1. Ga(010) [Cmce], 11.6 Å film: GGA-PBE WF 4.36 eV; vs observed: Ga (Cmce): work function 4.2 eV
2. Co$_2$VTiSi$_2$(100) [Pmn2$_1$], 7.2 Å film: r²SCAN (remark: doubtful: it includes the strain energy of another functional's geometry) surface energy 3.00 J/m2
3. orthorhombic tridymite (SiO$_2$) [C222$_1$], (110) surface, 13.0 Å film: GGA-PBEsol mean nearest-neighbor separation 1.605 Å, separation of the film's two opposite outermost atomic planes 10.81 Å, shortest nearest-neighbor distance 1.543 Å
4. TiWTe$_4$ [P-6m2], substitutional As on the Te site (next to 3 W), 1 in 16: MACE-MPA-0 (machine-learned potential) (remark: doubtful: it includes the strain energy of another functional's geometry) ΔE$_{sub}$ 0.43 eV
5. BiSeI [Pnma], substitutional As on the Se site, 25% As: PBE+D3(BJ) cell length a 8.829 Å, length of lattice vector b 4.185 Å, c-axis length 10.37 Å, average of the 3 shortest interatomic distances from the doping site 2.807 Å, change in average atomic volume -0.109 %
6. TiO$_2$(001) [Pnma], 4.5 Å film: rigid-ion Morse (force field) (remark: doubtful) surface energy 0.76 J/m2; vs observed: TiO2 (rutile, P42/mnm): mean surface energy 2.2 J/m² (anhydrous surface)
7. HfTaSSe3 [Cm]: r²SCAN+D3(BJ) (remark: doubtful: it includes the strain energy of another functional's geometry) enthalpy of formation -1.28 eV per atom
8. Sc$_6$GaInN$_8$ [Fmm2]: PET-MAD-S 1.6 (machine-learned potential) K$_0$ 158 GPa
9. Al$_5$GaP$_6$ [Pm], neutral Al self-interstitial, 24-atom cell, from the pure elements: PBE+D3(BJ) (remark: doubtful: it includes the strain energy of another functional's geometry) E$_{form}$ 3.24 eV
10. dhcp Ag(0001), 16.3 Å film: PBE+D2 (remark: doubtful: it includes the strain energy of another functional's geometry) surface energy 1.38 J/m2; vs observed: Ag (Fm-3m): mean surface energy 1.1 J/m² (at the melting point)
11. chalcopyrite AlAgS$_2$ [I-42d]: r²SCAN (remark: doubtful: it includes the strain energy of another functional's geometry) enthalpy of formation -0.92 eV per atom
12. SnGe$_3$Si$_2$N$_8$ [Pm]: PBEsol0 calculated largest spacing between adjacent energy levels near the Fermi level 4.378 eV, calculated ε(lowest unoccupied) − ε(highest occupied) 4.378 eV
13. HfTe$_2$, neutral Hf vacancy in a sheet, 36-atom cell, Hf-rich: LDA (remark: doubtful: it includes the strain energy of another functional's geometry) E$_{form}$ 4.46 eV
14. NbTe4 [P4/mcc], (110) surface, 18.7 Å film: GGA-PBE WF 4.00 eV
15. SnGe [C2/m], under +4.5% of biaxial strain in the (010) plane: r²SCAN density of states within about 0.4 eV of the Fermi energy 0.427 states/eV per atom
16. CoSn2, (101) film, about 8 Å thick, with Bi for the outermost Sn: GGA-PBEsol density of states within about 0.2 eV of the Fermi energy 0.827 states/eV per atom